SrZnO2 (Pnma), at 4 GPa; DFT-LDA; atomic volume 12 Å³/atom [experiment: SrZnO2 (Pnma) at ambient pressure: volume = 13.90 Å³/atom (diffraction)]
Li$_{2}$TlI$_{3}$ (P$\bar{4}$m2), P = 4 GPa; r2SCAN+D4; lowest q = 0 optical phonon frequency ν$_{opt}$ (minus sign if imaginary) 23.46 1/cm; average ε$_{∞}$ 4.487; n$_{∞}$ (orientational average) 2.118; refractive index difference n$_{e}$ − n$_{o}$ -0.084
GeSi$_{5}$C$_{5}$Sn (P3m1), +1.6% biaxial strain parallel to (0001), zero out-of-plane strain; HSE06 hybrid DFT; DOS near E$_{F}$ (about ±0.4 eV) 0.088 states/eV per atom
Ga$_{5}$P$_{4}$As (R3m); PET-OMat-S (machine-learned potential); B$_{0}$ 72 GPa
AgSn$_{2}$ (I4/mcm), cell parameters taken from AgIn$_{2}$; HSE06 hybrid DFT; DOS near E$_{F}$ (about ±0.2 eV) 0.375 states/eV per atom
Ba$_{4}$TeSeH$_{4}$ (Cmmm); SevenNet-0 (machine-learned potential); atomic volume 27 Å³/atom
KAlSe$_{2}$ (R$\bar{3}$m); DFT (PBEsol) (remark: without LO-TO splitting); ω$_{max}$(Γ) 358 1/cm
InGa$_{3}$P$_{3}$Sb (P3m1), P = 2 GPa; HSE06 hybrid DFT; calculated band gap 0.4 eV
HgZn$_{2}$Te$_{3}$ (C2); DFT (PBEsol); ΔE$_{f}$ -0.2 eV/atom
Na$_{2}$Li$_{2}$SrP$_{2}$ (R$\bar{3}$m); r2SCAN+D3(BJ)-ATM; atomic volume 20 Å³/atom
Ba$_{2}$CoGa (R3m), -0.5% uniaxial strain parallel to [11$\bar{2}$0]; PET-OMat-S (machine-learned potential); atomic volume 36 Å³/atom
AlGa$_{7}$N$_{8}$ (P3m1); r2SCAN meta-GGA; atomic volume 11 Å³/atom
Na$_{2}$InBi (Cmcm); SevenNet-0 (machine-learned potential); ΔE$_{f}$ -0.3 eV/atom
AgGa$_{2}$AsSe$_{2}$ (I$\bar{4}$m2); r2SCAN+SOC; calculated band gap 0.3 eV
AuSn$_{2}$ (R$\bar{3}$m), +0.75% [11$\bar{2}$0]/[0001] shear strain; DFT (PBEsol); lowest q = 0 optical phonon frequency ν$_{opt}$ (minus sign if imaginary) 99.08 1/cm
Pb$_{3}$SiO$_{6}$ (R$\bar{3}$); MACE-MPA-0 (machine-learned potential); ΔE$_{f}$ -1.5 eV/atom
B$_{3}$PAsSb (Cm), +0.8% uniaxial strain parallel to [100]; r2SCAN meta-GGA; calculated band gap 0.8 eV
GeSb2SeTe3 (R3m); r2SCAN+rVV10; lowest q = 0 optical phonon frequency ν$_{opt}$ (minus sign if imaginary) 32.68 1/cm
ZrTa$_{3}$C$_{4}$ (I4/mmm); HSE06 hybrid DFT; DOS near E$_{F}$ (about ±0.2 eV) 0.255 states/eV per atom
Y$_{2}$ScRh$_{3}$Ni$_{3}$In$_{3}$ (Imm2), biaxially strained by -0.5% in the (010) plane; r2SCAN meta-GGA; lowest q = 0 optical phonon frequency ν$_{opt}$ (minus sign if imaginary) 57.59 1/cm
Ta3CrRu4 (Im-3m), on the lattice of V3CrRu4; PBEsol+DMFT; largest persistent d-electron local moment in the paramagnet 3.181 μ_B; maximum short-time (τ = 0) d-shell moment 3.490 μ_B
Mg2Hg2S2SeTe (Cm); HSE06 hybrid DFT; atomic volume 28 Å³/atom
BaRaPdO$_{3}$ (C2/c); PET-MAD-S 1.6 (machine-learned potential) (remark: doubtful: the cell and its end members may not have kept one structure); E$_{mix}$ (ref. Ra$_{2}$PdO$_{3}$ and Ba$_{2}$PdO$_{3}$, both Immm) -25.87 meV/atom
Ba3AlO (Pm-3m); DFT (PBEsol); ΔE$_{f}$ -1.1 eV/atom
FeCo$_{3}$Al$_{2}$ (P4/mmm); r2SCAN+rVV10; net magnetization 0.9 μB/atom
Be$_{6}$S$_{5}$O (P31m), biaxially strained by +0.8% in the (0001) plane; r2SCAN+D3(BJ); calculated band gap 3.9 eV
WAsO4 (Amm2); DFT (PBEsol); B$_{0}$ 125 GPa
ScPtSn (F-43m); DFT (PBEsol); ΔE$_{f}$ -1.0 eV/atom
Cd$_{3}$HgTl$_{4}$Cl$_{4}$ (I$\bar{4}$2m); r2SCAN+SOC (remark: doubtful: it includes the strain energy of another functional's geometry); E$_{mix}$ (ref. HgTlCl and CdTlCl, both P4/nmm) -5.779 meV/atom
Ru$_{2}$FePd$_{5}$ (I4/mmm); DFT (PBEsol) (remark: not the ground state; without LO-TO splitting); ω$_{max}$(Γ) 226 1/cm
NbVMo (P3m1); DFT (PBEsol) (remark: without LO-TO splitting); ω$_{max}$(Γ) 227 1/cm
Al$_{5}$P$_{2}$As$_{3}$ (I$\bar{4}$m2); PET-MAD-S 1.6 (machine-learned potential); atomic volume 22 Å³/atom